DFT results

With r2SCAN, we obtain for Cr1 Pd1 Pt4 (Pmmm, orthorhombic) a lattice constant a of 2.780 Å, a lattice constant b of 3.873 Å, a lattice constant c of 8.327 Å, a density of 17.39 g/cm³, a mean distance to the nearest neighbour of 2.723 Å and a mean distance from Cr to its 12 nearest neighbours of 2.742 Å.

Calculations on ThCr2Si2-type GdIr2Si2 with PBEsol yield a magnetic moment of 0.00 μB/atom.

With HSE06, we obtain for As2 Au1 Co1 Pd2 (P-4m2, tetragonal) (remark: doubtful) a volume of 16.3 Å³/atom.

With r2SCAN, we obtain for Se4 Te1 Zn5 (R3m, rhombohedral) (remark: without LO-TO splitting) a highest zone-center phonon of 239 cm-1.

In the lab, unstrained LaTaO4 (monoclinic P21/c) shows an electronic permittivity of 4.63 (ceramic, 300 K, infrared reflectivity fit). With r2SCAN+D3(BJ), we obtain for orthorhombic lanthanum orthotantalate (ε = +2% along [010], all other strain components zero) a mean electronic relative permittivity of 4.660 and a long-wavelength refractive index (mean over directions) of 2.159.

Calculations on Al1 Ba1 Cu1 Zn1 (R3m, rhombohedral) with r2SCAN yield a lowest optical phonon at the zone centre (negative if imaginary) of 61.20 cm⁻¹.

With PBEsol, we obtain for BaSr3Mg2As2P2 (Cm) (remark: doubtful) a mean electronic relative permittivity of 8.790 and a long-wavelength refractive index (mean over directions) of 2.965.

Calculations on Al2 C1 Fe2 Y1 (P4/mmm, tetragonal) with HSE06 yield a calculated band gap of 0.00 eV.

Calculations on Al4 As3 P1 (Amm2, orthorhombic) with PBEsol yield a hole mass (harmonic mean over directions) of 0.256 m_e, a shear modulus (Hill average) of 41.07 GPa, a Young's modulus (Hill average) of 104.3 GPa, a Poisson's ratio (Hill average) of 0.270 and a Vickers hardness (empirical estimate) of 6.201 GPa.

With PBEsol+DMFT, we obtain for Cu4 In1 Mn1 (F-43m, cubic) a largest lasting moment of a d shell in the paramagnet of 3.687 μB and a largest instantaneous moment of a d shell of 3.793 μB.

With PBEsol, we obtain for Ca2 N1 Sb1 Sr1 (P4/mmm, tetragonal) a volume of 23.8 Å³/atom.

With PBEsol, we obtain for As2 Pb1 Zn1 (I-42d, tetragonal) an elastic constant C33 of 79.79 GPa, an elastic constant C44 of 34.56 GPa, a Poisson's ratio (Hill average) of 0.297, a longitudinal speed of sound in a polycrystal of 3.663 km/s, a transverse speed of sound in a polycrystal of 1.969 km/s and an elastic Debye temperature of 220.1 K.

With r2SCAN, we obtain for InAu2Sb (R-3m) a volume of 22.9 Å³/atom.

Experimentally, Ga2AlN3 (alloy, P63mc) has a band gap of 4.09 eV (film, photoluminescence peak). With PBEsol, we obtain for Ga2AlN3 (I-4m2) (-2.25% biaxial strain in the (110) plane, other dimensions held) a calculated smallest direct gap of 2.661 eV.

With r2SCAN, we obtain for Mn1 Nb2 Ru1 (Fm-3m, cubic) a density of 9.443 g/cm³, a mean distance to the nearest neighbour of 2.693 Å, a lattice constant a of 6.218 Å and a mean distance from the Nb site to its 8 nearest neighbours of 2.693 Å.

Calculations on Cd1 Pb1 S1 Se1 (P3m1, trigonal) with r2SCAN yield a hole mass (harmonic mean over directions) of 1.080 m_e.